Simulation summary

## magnesium molybdate [I41/amd]
DFT (r2SCAN) results
magnetization M: 0.0 μB/atom

## antiperovskite Ti3InC [Pm-3m]
DFT (PBE) results
magnetization M: 0.0 μB/atom

## ScCo2 [Fd-3m]
DFT (r2SCAN) results
magnetization M: 0.7 μB/atom

## Gd2PuO6 [Immm]
DFT (r2SCAN) results
magnetization M: 1.8 μB/atom

## La4CuFe2O12 [P-1]
r2SCAN+U results
magnetization M: 0.4 μB/atom

## BaAg2SiSe4 [I222]
r2SCAN+rVV10 results
magnetization M: 0.0 μB/atom

## BaPtBiF [P4/nmm]
DFT (r2SCAN) results
magnetization M: 0.0 μB/atom

## LiInSn2 [P42/ncm]
DFT (r2SCAN) results
magnetization M: 0.0 μB/atom

## EuMg2Bi2 [P-3m1]
DFT (r2SCAN) results
magnetization M: 0.0 μB/atom
expt.: saturation moment per atom 1.36 μB (trigonal CaAl2Si2-type, single crystal, 2 K, SQUID magnetometry)

## Cs2CaCoO4 [I-4]
r2SCAN+U results
remark: the magnetic order is undecided
magnetization M: 0.0 μB/atom

## Na2LiCuMo2O8 [C2/m]
DFT (r2SCAN) results
magnetization M: 0.0 μB/atom

## La2MgAg4In [P4/mmm]
DFT (r2SCAN) results
magnetization M: 0.0 μB/atom

## TlCuS [P4/nmm]
DFT (r2SCAN) results
magnetization M: 0.0 μB/atom

## TmNiBe2 [Cmcm]
DFT (PBE) results
remark: 4f moments left out
magnetization M: 0.0 μB/atom

## Eu2H3S3Cl [Pm]
r2SCAN+rVV10 results
magnetization M: 1.6 μB/atom

## CeTa4B4C [Immm]
DFT (PBE) results
magnetization M: 0.0 μB/atom

## LuMn5Bi6 [R3m]
DFT (r2SCAN) results
magnetization M: 1.7 μB/atom

## Sr3V2W2O12 [P4/mmm]
r2SCAN+U results
magnetization M: 0.0 μB/atom

## ScSbO4 [I41md]
DFT (PBE) results
magnetization M: 0.0 μB/atom

## Co2Pd2Cu [P41212]
DFT (r2SCAN) results
magnetization M: 0.9 μB/atom

## DyPtSn [P-62m]
DFT (PBE) results
remark: 4f moments left out
magnetization M: 0.0 μB/atom

## NSe2Br3 [Fmm2]
r2SCAN+D4 results
magnetization M: 0.0 μB/atom

## ordered K0.5Li0.5N3 [C2/m]
DFT (r2SCAN) results
magnetization M: 0.0 μB/atom

## CsCr3O8 [P-3m1]
hybrid DFT (HSE06) results
magnetization M: 0.0 μB/atom

## Zr3Mn2Si3 [Cmcm]
DFT (r2SCAN) results
magnetization M: 0.0 μB/atom

## Cs2Al5F17 [Immm]
r2SCAN+rVV10 results
magnetization M: 0.0 μB/atom

## FeSbOF6 [Ima2]
r2SCAN+U results
magnetization M: 0.0 μB/atom

## manganese ferrite [Cmcm]
hybrid DFT (HSE06) results
magnetization M: 0.0 μB/atom
expt.: MnFe2O4 (spinel, Fd-3m): saturation moment per atom 0.629 μB

## Rb3CuZrS4 [P2/c]
DFT (r2SCAN) results
magnetization M: 0.0 μB/atom

## Hf7Sn3O20 [Pc]
r2SCANh results
magnetization M: 0.0 μB/atom

## Rb2AgCuF6 [P4/mbm]
r2SCAN+rVV10 results
magnetization M: 0.0 μB/atom

## FeAu(CO3)2 [P-1]
r2SCANh results
magnetization M: 0.0 μB/atom